Calculated properties

PBEsol gives SrMg₆Y [P4/mmm] a phonon-limited resistivity at 300 K of 22.3 μΩ cm.
r2SCAN gives Sc2HfCu [P4/mmm] (+1% uniaxial strain along [001], other dimensions held) (remark: without LO-TO splitting) a highest zone-center phonon frequency of 183 cm-1.
PBEsol gives Nb₂Ru₂CN [Pm] a phonon-limited resistivity at 300 K of 72.5 μΩ cm.
HSE06 gives 4H-germanium (remark: without LO-TO splitting) a highest zone-center phonon frequency of 302 cm-1. When Ge (Fd-3m) is measured, the highest zone-centre phonon is 300 cm⁻¹ (at room temperature, by Raman spectroscopy, on intrinsic Ge).
HSE06 predicts that Nb3Au2 [I4/mmm] (+3% uniaxial strain along [100], other dimensions held) (remark: without LO-TO splitting) has a highest zone-center phonon frequency of 246 cm-1.
WC predicts that Li₃AgSn₂O₆ [P2₁] (remark: doubtful: it includes the strain energy of another functional's geometry) has a formation energy of -1.42 eV/atom.
HSE06 gives In6Si5 [R-3c] an elastic Debye temperature of 311.9 K.
PBEsol predicts that Y₂VAsO₈ [I4̄m2] has a formation energy of -2.78 eV/atom.